Experiment gives bulk CaNi2 (Fd-3m) a band gap of 0 eV (a metal, no gap). Calculations on a CaNi2(10-10) slab (space group P63/mmc, No. 194) (8.6 Å film) with HSE03 yield a calculated bandgap energy of 0.00 eV.
With r2SCAN+rVV10, we obtain for a Ca2N2Sr(11-20) slab (space group P-3m1, No. 164) (9.8 Å film) a calculated bandgap energy of 0.89 eV.
Calculations on a FeTa5(110) slab (space group P4/mmm, No. 123) (6.7 Å film) with HISS yield a calculated bandgap energy of 0.00 eV.
Calculations on the (100) surface of AuCu2Zn (space group I-4m2) (3.8 Å film) with HSEsol yield a calculated bandgap energy of 0.00 eV.
Calculations on an Al3Zn(110) slab (space group P4/mmm, No. 123) (10.0 Å film) with HISS yield a calculated bandgap energy of 0.00 eV.
With HSE06, we obtain for Au3CuIn2Ir2Sc8 (space group Pm, No. 6) a calculated bandgap energy of 0.00 eV.
With HSE06, we obtain for an Ag2BaIn4Pd(10-10) slab (space group R-3m, No. 166) (5.4 Å film) a calculated bandgap energy of 0.00 eV.
Calculations on CoGe2Hf2NiSi2 (space group Pm, No. 6) with HSE06 yield a calculated bandgap energy of 0.00 eV.
With r2SCAN, we obtain for the (10-10) surface of TiTaC2 (space group P-3m1) (6.3 Å film) a calculated bandgap energy of 0.00 eV.
Calculations on a BaO3Pd(11-20) slab (space group P63mc, No. 186) (11.3 Å film) with HSE06 yield a calculated bandgap energy of 2.92 eV.
With r2SCAN, we obtain for a Sc5Se4Si(100) slab (space group I4/m, No. 87) (17.1 Å film) a calculated bandgap energy of 0.00 eV.
Calculations on a FrLuSe2(11-20) slab (space group R-3m, No. 166) (10.3 Å film) with HSE06 yield a calculated bandgap energy of 2.52 eV.
With PBEsol, we obtain for Al3GaNi3 (space group R-3m, No. 166) a calculated bandgap energy of 0.00 eV.
Calculations on an In2O5Sr2(100) slab (space group C2/m, No. 12) (19.2 Å film) with HSEsol yield a calculated bandgap energy of 2.63 eV.
Calculations on the (110) surface of ZrAu2Ga (space group Fm-3m) (9.3 Å film) with PBEsol yield a calculated bandgap energy of 0.00 eV.
With PBEsol, we obtain for a (010) film of Sc7Rh2Se2 (about 14 Å thick (on the ordered crystal's own axes), with Co for the outermost Rh) a calculated bandgap energy of 0.00 eV.
Calculations on an InSe3Y(010) slab (space group P21/m, No. 11) (6.2 Å film) with HSE12 yield a calculated bandgap energy of 2.67 eV.
With r2SCAN+rVV10, we obtain for a two-dimensional crystal of S3TaTeW (space group Cm, No. 8) (2 layers) a calculated bandgap energy of 0.00 eV.
With HISS+SOC, we obtain for RbMo3Se3 (space group P63/m) a calculated bandgap energy of 0.00 eV.
Calculations on Ni2Pt4TiZr5 (space group Pm, No. 6) with PBEsol yield a calculated bandgap energy of 0.00 eV.
Calculations on an AlCaGaIr(11-20) slab (space group R3m, No. 160) (17.1 Å film) with BEEF-vdW yield a calculated bandgap energy of 0.00 eV.
With HSEsol, we obtain for an Ag3Ca4Rh(10-10) slab (space group R-3m, No. 166) (4.4 Å film) a calculated bandgap energy of 0.00 eV.
With PBEsol, we obtain for a V9W(010) slab (space group P21/m, No. 11) (8.4 Å film) a calculated bandgap energy of 0.00 eV.
With r2SCAN, we obtain for AgGeP3Si (space group P1, No. 1) a calculated bandgap energy of 0.00 eV.